crystal & space group & system & lab value & theory & result \\
\hline
Al4AsN3 & P3m1 & - & - & PET-OMAD-S (machine-learned potential) & volume 13 A^3/atom \\
A15 triniobium tin & - & +2% uniaxial strain along [111] & unstrained Nb3Sn (Pm-3n): volume 18.64 Å³/atom (diffraction) & LDA & volume 18 A^3/atom \\
B3 zinc(II) oxide & - & +3.38% shear strain between [001] and [110] & - & r²SCAN & ΔE vs. the undeformed cell 2.912 meV atom⁻¹; shear stress τ 2.232 GPa \\
H6NaRuY & F-43m & - & - & MACE-MPA-0 (machine-learned potential) & incompressibility 81 GPa \\